Computed values

B3PW91 gives the Vac$_{S}^{×}$ defect in triclinic AlInCu$_{2}$SSe$_{3}$ [P1] (cell size N$_{atoms}$ = 40) a theoretical widest gap near the Fermi level of 1.892 eV and a theoretical gap between filled and empty levels of 1.892 eV.
DD-RSH-CAM gives a neutral Pt vacancy (next to 4 Si, 1 Ti and 3 Zr) in ZrTiPt2Si2 [R3m] (24-atom cell) a theoretical widest gap near the Fermi level of 0.848 eV and a theoretical gap between filled and empty levels of 0.848 eV.
HSE gives the W$_{Zr}$ defect in cubic ZrBaO$_{3}$ (site fraction 1/8) a theoretical widest gap near the Fermi level of 2.857 eV, a theoretical gap between filled and empty levels of 0.629 eV, a net spin moment of the cell of 2 μB and a largest spin moment on one atom of 1.424 μB. In experiments on undoped ZrBaO3 (Pm-3m), the band gap is 4.97 eV (powder, 295 K, diffuse reflectance).
r²SCAN gives the Vac$_{Hg}^{×}$ defect in tetragonal HgMgS$_{2}$ [I$\bar{4}$2d] (cell size N$_{atoms}$ = 40) a theoretical widest gap near the Fermi level of 1.703 eV and a theoretical gap between filled and empty levels of 0.000 eV.
DD-r²SCANH gives the Sn$_{Ga}$ defect in orthorhombic GeGa$_{2}$O$_{4}$ [Ama2] (site fraction 1/12) a theoretical widest gap near the Fermi level of 3.115 eV, a theoretical gap between filled and empty levels of 3.115 eV, a net spin moment of the cell of 1 μB and a largest spin moment on one atom of 0.217 μB.
r²SCANh predicts that the Sb$_{V}$ defect in trirutile VTa$_{2}$O$_{6}$ (site fraction 1/4) (remark: not the ground state; doubtful: the moment doesn't fit the electron count, so bands are partly filled on this k-mesh) has a theoretical widest gap near the Fermi level of 0.881 eV, a theoretical gap between filled and empty levels of 0.000 eV, a net spin moment of the cell of 9.75 μB and a largest spin moment on one atom of 2.342 μB.
DD-PBE0 predicts that a neutral Br vacancy in KCaBr3 [R-3] (30-atom cell) has a theoretical widest gap near the Fermi level of 4.298 eV, a theoretical gap between filled and empty levels of 2.040 eV, a net spin moment of the cell of 1 μB and a largest spin moment on one atom of 0.041 μB.
HISS predicts that the Vac$_{Hg}^{×}$ defect (site 2 of 2) in monoclinic HgCdMgS$_{3}$ [Cm] (cell size N$_{atoms}$ = 24) has a theoretical widest gap near the Fermi level of 1.332 eV, a theoretical gap between filled and empty levels of 0.193 eV, a net spin moment of the cell of 2 μB and a largest spin moment on one atom of 0.498 μB.
B3LYP predicts that triclinic Ga$_{3}$In$_{5}$As$_{4}$Sb$_{4}$ [P1] (remark: doubtful) has a theoretical widest gap near the Fermi level of 0.421 eV and a theoretical gap between filled and empty levels of 0.421 eV.
r²SCAN+D3(BJ) gives a neutral S vacancy (site 1 of 4) in W2Mo3S4Se6 [Cm] (30-atom cell) a theoretical widest gap near the Fermi level of 0.516 eV and a theoretical gap between filled and empty levels of 0.516 eV.
PBEsol+D3 gives Si substituting for Ga (site 3 of 6) in Ga6AlP6As [R3m] (1 in 18) a theoretical widest gap near the Fermi level of 1.014 eV and a theoretical gap between filled and empty levels of 0.000 eV.
r²SCAN+D3(BJ) gives the Vac$_{H}^{×}$ defect in triclinic InHS [P$\bar{1}$] (cell size N$_{atoms}$ = 24) a theoretical widest gap near the Fermi level of 1.575 eV and a theoretical gap between filled and empty levels of 1.575 eV.
HSE predicts that B1 ScN has a theoretical widest gap near the Fermi level of 0.904 eV and a theoretical gap between filled and empty levels of 0.904 eV. When ScN (Fm-3m) is measured, the band gap is 0.9 eV.
rMS-RPBEl gives As substituting for Sb in RaCdSbF [P4/nmm] (1 in 8) a theoretical widest gap near the Fermi level of 0.212 eV and a theoretical gap between filled and empty levels of 0.212 eV.
TM predicts that the S$_{Br}$ defect in monoclinic Ba$_{2}$CN$_{2}$Br$_{2}$ [C2/m] (site fraction 1/8) has a theoretical widest gap near the Fermi level of 3.413 eV and a theoretical gap between filled and empty levels of 0.244 eV.
r²SCANh predicts that rhombohedral Ga$_{2}$In$_{2}$Sc$_{3}$N$_{7}$ [R3m] has a theoretical widest gap near the Fermi level of 2.783 eV and a theoretical gap between filled and empty levels of 2.783 eV.